Calculations on Hg₃S₂Se (No. 164) with PET-OMAD-S (machine-learned potential) yield a lowest optical phonon at the zone centre (negative if imaginary) of -92.07 cm⁻¹.

Calculations on PtMnP (No. 189) with DFT (PBE) yield a volume of 14 Å³/atom.

Calculations on BaSrPI (R3m) with PET-OMAD-S (machine-learned potential) yield a shear modulus (Hill average) of 15.68 GPa, a Young's modulus (Hill average) of 39.42 GPa, an elastic constant C11 of 52.02 GPa, an elastic constant C12 of 14.50 GPa, an elastic constant C13 of 17.84 GPa and an elastic constant C33 of 39.64 GPa.

Calculations on LiH (Fm-3m) (-2% biaxial strain in the (111) plane) with GW (G0W0@PBE) yield a computed band gap of 4.8 eV.

With DFT (PBE), we obtain for CdZnTe2 (P3m1) (-1% uniaxial strain along [11-20]) a hole mass (harmonic mean over directions) of 0.175 m_e, an energy relative to the unstrained cell of 0.530 meV/atom and a uniaxial stress, positive in tension of -0.446 GPa.

Calculations on B2 RhY (No. 221) (under 8 GPa pressure) with SevenNet-l3i5 (machine-learned potential) (remark: without LO-TO splitting) yield a top optical phonon of 147 cm-1.

With DFT (PBE), we obtain for Cu₅Pt (No. 166) a volume of 15 Å³/atom.

With DFT (PBEsol), we obtain for α-AgGaO2 (R-3m) an elastic constant C33 of 438.5 GPa, an elastic constant C44 of 16.01 GPa and a Poisson's ratio (Hill average) of 0.358.

Calculations on GaBNP (P-6m2) with r2SCAN+rVV10 yield a hole mass (harmonic mean over directions) of 0.260 m_e.

With DFT (PBEsol), we obtain for BiInAg₉Au (No. 6) a density of 11.46 g/cm³, a mean distance to the nearest neighbour of 2.874 Å, a lattice constant a of 5.939 Å, a lattice constant b of 4.085 Å, a lattice constant c of 9.374 Å and a β of the conventional cell of 108.2 °.

With MACE-MPA-0 (machine-learned potential), we obtain for Nb₄As₂O (No. 187) an energy of formation of -0.6 eV/atom.

Calculations on TiVGe2Si2 (F222) with DFT (PBE) (remark: doubtful: it includes the strain energy of another functional's geometry) yield an energy of formation of -0.4 eV/atom.

With DFT (PBEsol), we obtain for YGaN₂ (No. 187) a lowest optical phonon at the zone centre (negative if imaginary) of -283.1 cm⁻¹.

With DFT (PBEsol), we obtain for Ti₂HfSr₃O₉ (No. 164) (under biaxial strain of +1.5% in the (0001) plane) a volume of 13 Å³/atom.

With r2SCAN+rVV10, we obtain for ordered Sn₀.₁₂₅Si₀.₃₇₅Ge₀.₅ (No. 160) (under biaxial strain of -3.6% in the (101̄0) plane) a volume of 22 Å³/atom.

With CHGNet 0.3.0 (machine-learned potential), we obtain for Co₃Nb (No. 221) (in the unit cell of NbRu₃) a shear modulus (Hill average) of 18.97 GPa, a Young's modulus (Hill average) of 52.01 GPa, an elastic constant C11 of 78.70 GPa, an elastic constant C12 of 61.30 GPa, an elastic constant C44 of 31.75 GPa and a Poisson's ratio (Hill average) of 0.371.

With hybrid DFT (HSE06), we obtain for Cu3NbTe2S2 (Cmm2) a computed band gap of 1.8 eV.

Calculations on LiSb₂ (No. 63) with DFT (PBEsol) yield a lattice constant a of 4.063 Å, a lattice constant b of 16.68 Å, a lattice constant c of 4.174 Å, a density of 5.880 g/cm³, a mean distance to the nearest neighbour of 2.973 Å and a shortest distance from Li to its first shell of neighbours of 2.915 Å.

With PET-OMAD-S (machine-learned potential), we obtain for Y₂AgGe₂ (No. 127) (under biaxial strain of +2% in the (100) plane) a volume of 21 Å³/atom.

Calculations on Ge4InBi3Te10 (Pm) with PET-MAD-S 1.6 (machine-learned potential) yield a lowest optical phonon at the zone centre (negative if imaginary) of -86.08 cm⁻¹.

Calculations on ordered Mg₀.₅Cd₀.₅Se (No. 156) (under biaxial strain of +0.75% in the (112̄0) plane) with DFT (PBE) yield a strain normal to the (11-20) plane of -0.747 %.

Calculations on Ta4MnS8 (P63/mmc) (+2.4% biaxial strain in the (0001) plane) with DFT (PBE) yield a volume of 19 Å³/atom.

With SevenNet-0 (machine-learned potential), we obtain for AlGa₂AsSb₂ (No. 44) (+1.5% shear deformation between [001] and [100]) an energy relative to the unstrained cell of 0.423 meV/atom and a shear stress of 0.326 GPa.

As measured, unstrained SiC (F-43m) has a volume of 10.35 Å³/atom (diffraction). With Tersoff (force field), we obtain for β-silicon carbide (+1.2% strain applied along the [110] axis) a volume of 10 Å³/atom.